Ga₄Mn (Im3̄m, #229) was studied in HSE06, where its volume equals 18.1 Å³ per atom. Within PBEsol, Rh₂MgYGe₂ (P3̄m1, #164) is found to have a density of states within about 0.2 eV of the Fermi level of 0.435 states/eV per atom, a shear modulus (Hill average) of 56.92 GPa, a Young's modulus (Hill average) of 146.9 GPa, an elastic constant C11 of 231.0 GPa, an elastic constant C12 of 95.36 GPa and an elastic constant C13 of 65.92 GPa. Cs2PbBrI3 (Immm) (+1.6% biaxial strain in the (001) plane) was studied in r2SCAN, where its computed band gap equals 2.31 eV. Within r2SCAN, MoLaRa₂O₆ (Fm3̄m, #225) (biaxial ε_∥ = -0.5%, (001) plane) is found to have a density of states within about 0.2 eV of the Fermi level of 0.410 states/eV per atom, an energy relative to the unstrained cell of 0.731 meV/atom and a mean in-plane stress, positive in tension of -1.460 GPa. Within HSE06, Cu₆NbTi (P4/mmm, #123) is found to have a bulk modulus of 152 GPa. YHBrI (P63mc) (at 1 GPa) was studied in HSE06+D3, where its volume equals 23.6 Å³ per atom. 8H-SiC (P6₃mc, #186) (external pressure of 2 GPa) was studied in r2SCAN (remark: without LO-TO splitting), where its top optical phonon equals 974 cm⁻¹. When SiC (3C (zinc blende), F-43m) at ambient pressure is measured, the highest zone-centre phonon is 797.5 cm⁻¹ (292 K, FTIR reflectance). Within HSE06, wurtzite GaAs (P63mc) is found to have a computed smallest direct gap of 1.283 eV. When GaAs (zincblende, F-43m) is measured, the band gap is 1.43 eV. InAlCdO₄ (Imma, #74) was studied in r2SCAN, where its mean electron mass equals 0.26 electron masses. Sc₂BaS₂Se₂ (Cccm, #66) was studied in r2SCAN, where its static permittivity equals 9.3. In₂RbIBr₂ (I4/mmm, #139) was studied in r2SCAN, where its volume equals 41.3 Å³ per atom. Within r2SCAN+D3(BJ), Ti3SeO5 (P31m) (remark: doubtful) is found to have a mean electron mass of 2.18 electron masses. antiperovskite GaCr₃N was studied in PBEsol, where its Poisson's ratio (Hill average) equals 0.296, its longitudinal speed of sound in a polycrystal equals 7.597 km/s, its transverse speed of sound in a polycrystal equals 4.087 km/s and its elastic Debye temperature equals 615.0 K. Zr5Cr (Cmmm) was studied in LDA (remark: doubtful: it includes the strain energy of another functional's geometry), where its energy of formation equals 0.21 eV per atom. Ga₃InBSb₅ (R3m, #160) was studied in HSE06, where its energy of formation equals 0.01 eV per atom. Within r2SCAN, Pt₃Pd (I4/mmm, #139) is found to have a density of 18.94 g/cm³, a mean distance to the nearest neighbour of 2.775 Å, a lattice constant a of 3.936 Å, a lattice constant c of 7.826 Å and a mean distance from the Pt site to its 12 nearest neighbours of 2.778 Å.